formula & symmetry & case & functional & remark & result & lab value \\
\hline
(010)-oriented triclinic Mg-Al compound MgAl$_4$ surface & P-1 & thickness t = 14.1 Å & PBEsol & - & avg. NN distance r$_{NN}$ 2.779 angstrom; vertical distance between the film's topmost and bottommost nuclei 12.88 angstrom; min. internuclear distance 2.687 angstrom & - \\
inverse perovskite Sc$_3$InN & - & - & LDA & - & computed band gap E$_g$ 0.00 eV & - \\
smithsonite (ZnCO$_3$) & R-3c & neutral Zn vacancy, relative to the pure elements, supercell of 40 atoms & r²SCAN & - & energy of formation 6.23 eV & - \\
(110)-oriented cubic Ni-Mg-Sn compound Ni$_2$MgSn surface & Fm-3m & thickness t = 10.8 Å & PBE & doubtful: it includes the strain energy of another functional's geometry & specific surface energy 0.95 J/m2 & - \\
tetragonal W-Ni-Cu-Al compound W$_2$NiCuAl$_4$ & P4/mmm & - & PBE & - & DOS within ~0.4 eV of E$_F$ 0.761 states/eV per atom & - \\
rhombohedral As1 Se3 Tl3 & R3m & - & PET-OMat-S (machine-learned potential) & - & volume 31.4 Å^3/atom & volume = 28.50 Å³/atom (diffraction) \\
Sr2CuAsO6 & Fm-3m & Sn substituting for As, 1 in 4 & PBE & doubtful: it includes the strain energy of another functional's geometry & ΔE$_{sub}$ -0.03 eV & - \\
GaAl4P5 & Imm2 & (100) surface, 3.9 Å film & PBE & - & specific surface energy 0.69 J/m2 & - \\